{"compound": "AlVO4", "space_group": "P-1", "method": "r2SCAN+U", "volume [Å³/atom]": 11.8}
{"compound": "MnSn3", "space_group": "P-1", "method": "r²SCAN", "volume [Å³/atom]": 24.2}
{"compound": "LiPdAl2", "space_group": "Fm-3m", "method": "r²SCAN", "volume [Å³/atom]": 13.9, "measured": "volume 13.81 Å³/atom (diffraction)"}
{"compound": "Co2Be3", "space_group": "Cmcm", "method": "r²SCAN", "volume [Å³/atom]": 8.7}
{"compound": "CeFe3(BO3)4", "space_group": "R32", "method": "r2SCAN+U", "volume [Å³/atom]": 10.2}
{"compound": "Nd2NiAl4Ge2", "space_group": "I4/mmm", "method": "r²SCAN", "volume [Å³/atom]": 19.3}
{"compound": "BaAlBO4", "space_group": "R3", "method": "HSE06", "volume [Å³/atom]": 13.5}
{"compound": "Ca5Mo2N7", "space_group": "P-1", "method": "r²SCAN", "volume [Å³/atom]": 15.7}
{"compound": "Cu2ZnGeSe2S2", "space_group": "C2", "method": "r²SCAN", "volume [Å³/atom]": 20.1}
{"compound": "Sr6ScAl(BO3)6", "space_group": "R-3", "method": "r²SCAN", "volume [Å³/atom]": 11.8}
{"compound": "AgIn2AsTe2", "space_group": "I-4m2", "method": "r²SCAN", "volume [Å³/atom]": 32.1}
{"compound": "Mg2Ni3P", "space_group": "R-3m", "method": "r²SCAN", "volume [Å³/atom]": 12.6}
{"compound": "Ca3Bi2Te6", "space_group": "R-3m", "method": "HSE06", "volume [Å³/atom]": 34.4}
{"compound": "V8O", "space_group": "P42/mnm", "method": "r2SCAN+rVV10", "volume [Å³/atom]": 12.3}
{"compound": "AgCuAl2S4", "space_group": "I-42m", "method": "r²SCAN", "volume [Å³/atom]": 19.7}
{"compound": "C40 TaSi2", "space_group": "P6422", "method": "r²SCAN", "volume [Å³/atom]": 14.4, "measured": "volume 14.47 Å³/atom (diffraction)"}